DFT results

* PbHf₂SiO₈ (space group Imm2, orthorhombic): PET-OMat-S (machine-learned potential) (remark: without LO-TO splitting) highest Γ-point phonon frequency 788 cm^-1
* Mn₃AlC (space group Pm-3m, cubic): LDA cell volume per atom 10.3 Å^3/atom
* YScAl₄N₆ (space group Cm, monoclinic): r²SCAN CBM effective mass 0.44 m_0
* Pb2ZrTiO6 (space group P4/mmm), on the lattice of Ba2ZrTiO6: mBJ (remark: doubtful) CBM effective mass 0.98 m_0
* ordered InP₀.₂₅As₀.₇₅ (space group Pmm2, orthorhombic), ε_biax = +3.6% in the (001) plane: PET-OMat-S (machine-learned potential) ΔE vs. the undeformed cell 15.68 meV per atom, half-trace of the in-plane stress tensor (compression negative) 2.314 GPa
* ordered AlAs₀.₂₅Sb₀.₇₅ (space group Amm2, orthorhombic): PET-MAD-S 1.6 (machine-learned potential) (remark: without LO-TO splitting) highest Γ-point phonon frequency 346 cm^-1
* galena (PbS) (space group Fm-3m): r2SCAN+rVV10 cell volume per atom 26.3 Å^3/atom; vs measured: volume 26.06 Å³/atom (250 K, diffraction)
* zinc-blende BP (space group F-43m), +3% biaxial strain in the (001) plane: SCAN ΔE vs. the undeformed cell 25.20 meV per atom, half-trace of the in-plane stress tensor (compression negative) 11.16 GPa
* Hf2ZrTiO8 (space group C222): HSE06+D3(BJ)-ATM calculated band gap 4.61 eV
* C15 CaPd₂ (space group Fd-3m, cubic), at a pressure of 4.5 GPa: GGA-PBE lattice constant a 7.630 Å, ρ_calc 7.565 g/cc, mean nearest-neighbour distance 2.853 Å, shortest Ca nearest-neighbour distance 3.163 Å, maximum first-shell Ca–neighbour separation r_max 3.304 Å, relative volume variation -4.235 %; vs measured: CaPd2 (Fd-3m) at ambient pressure: a = 7.665 Å (powder)
* RbCdSb (space group P4/nmm, tetragonal): GGA-PBEsol frequency of the lowest Γ-point optical mode (negative values denote imaginary frequencies) 37.68 cm^-1
* ordered Ge₁.₅Si₁.₅N₄ (space group C2, monoclinic), ε_biax = -2% in the (100) plane: MACE-MPA-0+D3(BJ) (machine-learned potential) cell volume per atom 10.3 Å^3/atom
* InGaO₃ (space group R32, rhombohedral), ε_biax = -1.5% in the (10-10) plane: CHGNet 0.3.0 (machine-learned potential) cell volume per atom 11.5 Å^3/atom; vs measured: unstrained InGaO3 (P63/mmc): volume 11.42 Å³/atom (diffraction)
* Ni2PAs (space group P-6m2), +3% biaxial strain in the (0001) plane: GGA-PBEsol lattice strain Δd/d_0 of the (0001) planes -2.484 %
* In₃Na₅O₄ (space group I4/mmm, tetragonal): GGA-PBEsol cell volume per atom 16.9 Å^3/atom
* YScInN₃ (space group C2/m, monoclinic), at a pressure of 4 GPa: GGA-PBEsol CBM effective mass 0.39 m_0